First-principles data

When TaNiSi [No. 216] is calculated with MS2, the mean atomic volume is 15 Å3/atom.

When RuNiSi2 [No. 123] (at 3 GPa) is calculated with PBEsol, the mean atomic volume is 12 Å3/atom.

We ran PET-OMat-S (machine-learned potential) on GeO2 [No. 92] (at 4 GPa) and found that its mean atomic volume is 14 Å3/atom. In the lab, GeO2 (P42/mnm) at ambient pressure shows a volume of 9.26 Å³/atom (diffraction).

When CaLa2HfO6 [No. 14] is calculated with MACE-MPA-0 (machine-learned potential), the mean atomic volume is 15 Å3/atom.

We ran SevenNet-0 (machine-learned potential) on YAl2Si2 [P-3m1] and found that its mean atomic volume is 20 Å3/atom. Measurements on it find a volume of 20.06 Å³/atom (diffraction).

We ran r2SCAN on MnSe [No. 194] (at 16 GPa) (remark: not the ground state; doubtful: it relaxed to a cell whose proportions differ from the given one's by over 8%) and found that its mean atomic volume is 17 Å3/atom. Measurements on MnSe (P63mc) at ambient pressure find a volume of 24.70 Å³/atom (diffraction).

We ran PET-OMAD-S (machine-learned potential) on HfTaO4 [No. 119] (at 12 GPa) and found that its mean atomic volume is 12 Å3/atom.

We ran LDA on Al2NP [No. 187] and found that its mean atomic volume is 19 Å3/atom.

We ran PBE on In2AsSb [No. 123] and found that its mean atomic volume is 27 Å3/atom.

We ran LDA on BiSb3SeTe5 [No. 8] and found that its mean atomic volume is 31 Å3/atom.

We ran vdW-DF-C09 on TaNbN2 [No. 187] (at 6 GPa) and found that its mean atomic volume is 10 Å3/atom.

We ran PET-OMat-S (machine-learned potential) on HTaO3 [No. 167] (at 4 GPa) and found that its mean atomic volume is 9 Å3/atom.